DFT results

Q: What does r2SCAN give for tetragonal GaPt12Y3 (space group #123)?
A: The D(EF) is 0.67 per eV per atom.

Q: What does r2SCAN shifted to the HSE06 gap with spin–orbit coupling give for tetragonal Ba2IClF2 (space group #99)?
A: The refractive index n (λ → ∞) is 1.79, the ε_inf is 3.19, the real part of the complex refractive index at 589 nm is 1.82, the optical anisotropy Δn in the long-wavelength limit is 0.021, the Δn(589 nm) is 0.023 and the Abbe coefficient is 38.

Q: What does r2SCAN+U give for trigonal Mn2NiTl3Cl9 (space group #164)?
A: The occupied Mn 3d band center relative to the valence band maximum is -2.41 eV, the Cl 3p orbital occupancy per atom is 5.6 and the occupied Cl 3p band center relative to the valence band maximum is -1.74 eV.

Q: What does r2SCAN+rVV10 give for triclinic LiC5H3O4N2·H2O (space group #1)?
A: The V/N is 9.1 Å^3/atom.
Experimentally, it has a volume of 9.52 Å³/atom (110 K, diffraction).

Task: estimate the r2SCAN+U result for LiFe2F6 (space group P42nm).
Answer: max. atomic-sphere spin moment ms 4.08 Bohr magnetons, mean spin-splitting energy over the uppermost 1 eV of the occupied bands 0.007 eV, mean spin splitting ⟨ΔEs⟩ of the empty bands (lowest 1 eV) 0.009 eV and relative energy of the lowest-lying non-altermagnetic spin structure (lowest altermagnet taken as zero) 1.7 meV per magnetic atom

Task: estimate the r2SCAN result for tetragonal Sc4BBi2 (space group #139).
Answer: Sc 3d contribution to N(EF) in states per eV per Sc atom 1.10, B 2p contribution to N(EF) in states per eV per B atom 0.052, Bi 6s contribution to N(EF) in states per eV per Bi atom 0.006 and Bi 6p contribution to N(EF) in states per eV per Bi atom 0.042

Q: What does r2SCAN give for cubic CaBa14Na14N6 (space group #225)?
A: The first-neighbor distance r(Ba–N) is 2.48 Å, the first-neighbor distance r(Ca–N) is 2.57 Å and the Na–Na nearest-neighbor distance is 3.67 Å.

Q: What does r2SCAN give for tetragonal Sn4InPd3Sr2 (space group #115)?
A: The width of the energy range where the principal components of Re ε differ in sign is 0.00 eV and the mean imaginary part of the interband dielectric function from 800 to 2500 nm is 31.

Task: estimate the r2SCAN result for VMoNiIr (space group Pmmm).
Answer: V 3d orbital occupancy per atom 3.9, DOS-weighted average of E − EF over occupied V 3d states -2.10 eV, Mo 4d orbital occupancy per atom 5.3, DOS-weighted average of E − EF over occupied Mo 4d states -2.92 eV, Ni 3d orbital occupancy per atom 8.7 and DOS-weighted average of E − EF over occupied Ni 3d states -2.25 eV

Q: What does r2SCAN+rVV10 give for orthorhombic Bi2CdBaCs2 (space group #26)?
A: The mean Bader atomic volume of cesium is 39.4 Å^3, the mean Bader atomic volume of barium is 30.7 Å^3, the mean Bader atomic volume of cadmium is 29.7 Å^3 and the mean Bader atomic volume of bismuth is 52.7 Å^3.

Q: What does r2SCAN give for monoclinic AgCu3 (space group #12)?
A: The Cu 3d orbital occupancy per atom is 9.8, the DOS-weighted average of E − EF over occupied Cu 3d states is -2.83 eV, the Ag 4d orbital occupancy per atom is 9.8 and the DOS-weighted average of E − EF over occupied Ag 4d states is -5.24 eV.

Task: estimate the r2SCAN result for cubic Rh3Mg3Si8 (space group #216).
Answer: Rh 4d contribution to N(EF) in states per eV per Rh atom 0.31 and Si 3p contribution to N(EF) in states per eV per Si atom 0.40

Task: estimate the r2SCAN result for tetragonal GaMgLa2 (space group #123).
Answer: width of the energy range where the principal components of Re ε differ in sign 0.00 eV and mean imaginary part of the interband dielectric function from 800 to 2500 nm 32

Task: estimate the r2SCAN result for tetragonal InZn2Mg3 (space group #123).
Answer: first-neighbor distance r(Mg–Zn) 2.82 Å and first-neighbor distance r(Mg–In) 3.17 Å

Task: estimate the HSE06 result for triclinic CrLa2CaO6 (space group #2).
Answer: maximum magnitude of the atomic-sphere moment μ(Cr) 1.68 Bohr magnetons

Q: What does r2SCAN give for orthorhombic ZrGe (space group #63)?
A: The D(EF) is 0.29 per eV per atom.

Q: What does r2SCAN give for monoclinic SnKPS4 (space group #14)?
A: The stiffness matrix element C11 is 14.5 GPa, the stiffness matrix element C12 is 5.0 GPa, the stiffness matrix element C13 is 4.1 GPa, the stiffness matrix element C22 is 25.7 GPa, the stiffness matrix element C23 is 13.0 GPa and the stiffness matrix element C33 is 17.9 GPa.

Q: What does r2SCAN give for tetragonal Pt5MgTe (space group #123)?
A: The CIE L* is 87, the CIELAB a* is -3, the yellowness (b*) is 6 and the C* (CIELAB color) is 7.

Task: estimate the r2SCAN result for tetragonal RhLaSi (space group #129).
Answer: mean Bader charge on lanthanum atoms 1.25 e, mean Bader charge on rhodium atoms -0.98 e and mean Bader charge on silicon atoms -0.27 e

Task: estimate the r2SCAN+rVV10 result for orthorhombic FrCl3 (space group #62).
Answer: Cl 3p orbital occupancy per atom 5.3 and occupied Cl 3p band center relative to the valence band maximum -1.75 eV

Task: estimate the HSE06 result for orthorhombic AlLi5Cl8 (space group #65).
Answer: calculated energy band gap 6.78 eV

Q: What does r2SCAN+rVV10 give for Ag2MnSiSe4 (space group Pmn21)?
A: The electric field gradient Vzz at Ag is -5.15 ×10²¹ V/m², the ηQ(Ag) is 0.76, the electric field gradient Vzz at Mn is 1.65 ×10²¹ V/m², the ηQ(Mn) is 0.15, the absolute value of the nuclear quadrupole coupling constant of manganese is 13.2 MHz and the Mn NQR frequency ν_NQR (highest line) is 3.93 MHz.

Q: What does r2SCAN give for ZnSc6S4 (space group Cmcm) (remark: metallic, and in good metals electrons carry most of the heat)?
A: The ratio of bulk to shear moduli (K/G) is 1.77, the compressional wave velocity is 6.65 km s⁻¹, the transverse sound velocity is 3.78 km s⁻¹, the mean sound velocity vm is 4.20 km s⁻¹, the Debye temperature θD is 470 K and the lower limit of lattice thermal conductivity is 1.1 W m-1 K-1.

Q: What does r2SCAN give for Er2MgGe2 (space group P4/mbm)?
A: The Er 5d orbital occupancy per atom is 2.3, the DOS-weighted average of E − EF over occupied Er 5d states is -2.28 eV, the Ge 4s orbital occupancy per atom is 1.4, the DOS-weighted average of E − EF over occupied Ge 4s states is -8.93 eV, the Ge 4p orbital occupancy per atom is 3.3 and the DOS-weighted average of E − EF over occupied Ge 4p states is -2.79 eV.

Q: What does r2SCAN give for tetragonal SnNi2Dy2 (space group #127)?
A: The CIE L* is 78, the CIELAB a* is 3, the yellowness (b*) is 1 and the C* (CIELAB color) is 3.

Q: What does r2SCAN+rVV10 shifted to the HSE06 gap give for Na2CdPdCl6 (space group P1)?
A: The refractive index n (λ → ∞) is 1.86, the ε_inf is 3.45, the real part of the complex refractive index at 589 nm is 1.93, the optical anisotropy Δn in the long-wavelength limit is 0.192, the Δn(589 nm) is 0.234 and the Abbe coefficient is 11.

Q: What does r2SCAN give for hexagonal PbCuDy (space group #186)?
A: The imaginary dielectric function ε2 (interband only) at 0.5 eV is 2.0, the imaginary dielectric function ε2 (interband only) at 0.75 eV is 4.3, the imaginary dielectric function ε2 (interband only) at 1 eV is 22, the imaginary dielectric function ε2 (interband only) at 1.25 eV is 18, the imaginary dielectric function ε2 (interband only) at 1.5 eV is 18 and the imaginary dielectric function ε2 (interband only) at 2 eV is 35.

Q: What does r2SCAN give for monoclinic RuBi2O6 (space group #12)?
A: The effective mass of electrons along the crystallographic b axis is 1.4 m_e, the conduction-band effective mass at 16° from the normal to the (001) plane is 4.2 m_e and the electron effective mass along a direction 16° from [100] is 12 m_e.

Task: estimate the r2SCAN result for tetragonal NiCoCaP2 (space group #119).
Answer: V/N 14.1 Å^3/atom

Task: estimate the r2SCAN result for tetragonal AlCrV (space group #107).
Answer: site-resolved magnetic moment (V) 1.78 Bohr magnetons, site-resolved magnetic moment (Cr) -2.07 Bohr magnetons and site-resolved magnetic moment (Al) 0.05 Bohr magnetons

Q: What does r2SCAN+U shifted to the HSE06 gap give for rhombohedral CrCoLa2O6 (space group #148)?
A: The refractive index n (λ → ∞) is 2.29, the ε_inf is 5.23, the real part of the complex refractive index at 589 nm is 2.38, the optical anisotropy Δn in the long-wavelength limit is 0.043, the Δn(589 nm) is 0.048 and the Abbe coefficient is 17.

Task: estimate the r2SCAN result for tetragonal RhFeSc2 (space group #123).
Answer: heat of formation -0.48 eV atom⁻¹